Calculations on Ga4GeAs2S (No. 121) with r2SCAN+rVV10 yield a magnetization M of 0.00 μB per atom.
With r2SCAN+D4, we obtain for 1T-HfTe2 (P-3m1) a shear modulus of elasticity of 19 GPa and an elastic modulus of 45 GPa.
Calculations on HfZr3N4 (R-3m) with r2SCAN yield a magnetization M of 0.00 μB per atom.
Calculations on the (110) surface plane of strontium zirconium nitride (Sr4ZrN4) (No. 2) with r2SCAN yield a specific surface energy of 0.93 J m-2.
With the study of a defect (r2SCAN+rVV10, against HSE06's band edges), we obtain for interstitial Ag in InGeSe3 (P-31m) a ΔH_f of the defect at E_F = E_VBM + E_g/2 in its most favorable growth limit of 0.11 eV and a midgap interstitial formation energy E_form relative to the elemental phase of 0.11 eV.
With learned potential, on a structure that it relaxed and DFT didn't, we obtain for the (100) surface of Co2GeO4 (Fd-3m) (slab: large) a COOH adsorption energy from a machine learning potential (structure relaxed with that potential, not DFT) of -1.08 eV, a HCOO adsorption energy from a machine learning potential (structure relaxed with that potential, not DFT) of -1.53 eV and a MLIP adsorption energy difference (COOH minus HCOO) on an MLIP-relaxed structure without DFT relaxation of 0.45 eV.
With vdW-DF-cx, we obtain for Ga2GeSe (No. 122) a formation energy per atom of -0.26 eV per atom.
Calculations on the CO2 (10-10) surface (No. 167) with r2SCAN+rVV10 yield a specific surface energy of 0.13 J m-2.
With r2SCAN, we obtain for intermetallic BaPt5 (No. 191) a formation energy per atom of -0.57 eV per atom.
Calculations on manganese tin iodide (MnSnI4) (No. 12) with r2SCAN+rVV10 yield a highest magnetic moment on any atom of 4.55 μ_B, a saturation magnetization of 0.00 T and an energy gain of the FM state over the most stable alternative spin configuration of -3 meV per magnetic atom.
With r2SCAN, we obtain for tantalum molybdenum carbide (Ta4MoC4) (No. 87) a magnetization M of 0.00 μB per atom.
Calculations on Ba3Bi2Te2S4 (No. 166) with vdW-DF-cx yield a mean atomic volume of 31.5 Å³ per atom.
Calculations on lead tin selenide (Pb3SnSe4) (No. 221) with r2SCAN+rVV10 yield a magnetization M of 0.00 μB per atom.
Experiment gives Ni2MnSb (Fm-3m) a volume of 13.50 Å³/atom (diffraction). Calculations on Heusler Ni2MnSb with r2SCAN yield a mean atomic volume of 13.7 Å³ per atom.
With r2SCAN, we obtain for trirutile Cr2MoO6 a formation energy per atom of -2.27 eV per atom.
With r2SCAN, we obtain for F in an interstitial position in L12 ScAl3 a F–host binding energy for a single guest atom of 2.11 eV, a lattice volume expansion due to a single fluorine interstitial of 13.7 Å3 and a M_tot(host cell + one F atom) − M_tot(host cell) of 0.00 μ_B.